Task: estimate the DFT (r2SCAN) result for FrCdICl2 (P4/mmm, No. 123).
Answer: atomic volume 34 Å^3/atom

Q: What does PET-OMat-S (machine-learned potential) give for LiNbTeO6 (R3, No. 146)?
A: The atomic volume is 12 Å^3/atom.

Q: What does TM give for Al2NP (Cm, No. 8) (-1% uniaxial strain along [100])?
A: The atomic volume is 14 Å^3/atom.

Task: estimate the r2SCAN+rVV10 result for L12 TiPd3 (Pm-3m, No. 221).
Answer: atomic volume 15 Å^3/atom
In the lab, it shows a volume of 13.94 Å³/atom (diffraction).

Task: estimate the BLYP+D3 result for stannite Cu2CdSnSe4 (I-42m).
Answer: atomic volume 25 Å^3/atom
Experimentally, it has a volume of 24.26 Å³/atom (diffraction).

Task: estimate the DFT (PBEsol) result for Sc2O3 (Pbcn).
Answer: atomic volume 11 Å^3/atom
Experiment gives Sc2O3 (Ia-3) a volume of 11.89 Å³/atom (296 K, diffraction).

Task: estimate the DFT (r2SCAN) result for HgGaAlS3Se (P1, No. 1).
Answer: atomic volume 24 Å^3/atom

Q: What does DFT (r2SCAN) give for Ag7TaO6 (R3)?
A: The atomic volume is 16 Å^3/atom.

Task: estimate the HSE06+D3(BJ) result for Ga4Te3Se (P3m1, No. 156) (at 4.5 GPa).
Answer: atomic volume 25 Å^3/atom

Q: What does PET-MAD-S 1.6 (machine-learned potential) give for Ga3AlSb4 (Amm2, No. 38)?
A: The atomic volume is 29 Å^3/atom.

Q: What does MACE-MPA-0 (machine-learned potential) give for ScIr2Al3 (P6/mmm, No. 191)?
A: The atomic volume is 16 Å^3/atom.

Q: What does DFT (r2SCAN) give for LiAuP2 (C2/m, No. 12)?
A: The atomic volume is 19 Å^3/atom.

Task: estimate the rigid-ion Morse (force field) result for MgZnO2 (P4/mmm, No. 123) (-3% uniaxial strain along [110]).
Answer: atomic volume 9 Å^3/atom

Task: estimate the DFT-LDA result for BaCu2Se2 (P-3m1, No. 164).
Answer: atomic volume 21 Å^3/atom
As measured, BaCu2Se2 (Pnma) has a volume of 21.78 Å³/atom (diffraction).

Task: estimate the PET-OMat-S (machine-learned potential) result for Pt5Au (P2/m).
Answer: atomic volume 16 Å^3/atom

Task: estimate the DFT (PBEsol) result for alpha-quartz GeO2 (P3121) (-0.8% uniaxial strain along [1-100]).
Answer: atomic volume 14 Å^3/atom
Measurements on unstrained GeO2 (P3121) find a volume of 13.54 Å³/atom (298 K, diffraction).

Task: estimate the DFT (PBEsol) result for BaSrAg2S2Se (Cm, No. 8) (at 1 GPa).
Answer: atomic volume 25 Å^3/atom

Q: What does DFT-LDA give for TiNb2Pt (Ama2, No. 40)?
A: The atomic volume is 16 Å^3/atom.

Q: What does DFT (PBEsol) give for Al2Nb4MoW5 (Cm, No. 8)?
A: The atomic volume is 16 Å^3/atom.

Task: estimate the DFT-LDA result for magnesite (MgCO3) (R-3c, No. 167).
Answer: atomic volume 9 Å^3/atom
In the lab, it shows a volume of 9.32 Å³/atom (diffraction).

Task: estimate the DFT (r2SCAN) result for ScRhAu2 (P4/mmm, No. 123).
Answer: atomic volume 17 Å^3/atom

Q: What does DFT (r2SCAN) give for Ba3P2O2Te6 (P-3m1, No. 164)?
A: The atomic volume is 35 Å^3/atom.

Task: estimate the DFT (PBEsol) result for PtGe2 (Fm-3m, No. 225).
Answer: atomic volume 18 Å^3/atom
Measurements on PtGe2 (Pnnm) find a volume of 17.39 Å³/atom (diffraction).

Task: estimate the LAK result for TiAs (P63/mmc).
Answer: atomic volume 18 Å^3/atom

Q: What does DFT (PBEsol) give for Ru5Pb3 (Cmmm, No. 65)?
A: The atomic volume is 17 Å^3/atom.

Q: What does DFT (PBEsol) give for CaPtSiGe2 (I4mm, No. 107) (-1.2% biaxial strain in the (110) plane)?
A: The atomic volume is 19 Å^3/atom.

Q: What does optPBE-vdW give for Cu8SnSi (P4/m, No. 83)?
A: The atomic volume is 13 Å^3/atom.

Q: What does DFT (PBEsol) give for LaLuCo2Si2 (Imma, No. 74)?
A: The atomic volume is 18 Å^3/atom.

Q: What does DFT (PBEsol) give for CaCu3 (R-3m)?
A: The atomic volume is 18 Å^3/atom.

Task: estimate the DFT (r2SCAN) result for CGeSi4 (Cm, No. 8).
Answer: atomic volume 17 Å^3/atom

Task: estimate the hybrid DFT (HSE06) result for KNaYScTe4 (P2/m).
Answer: atomic volume 33 Å^3/atom

Task: estimate the DFT (PBEsol) result for HfSiC2 (Pmc21, No. 26) (-1.2% biaxial strain in the (001) plane).
Answer: atomic volume 12 Å^3/atom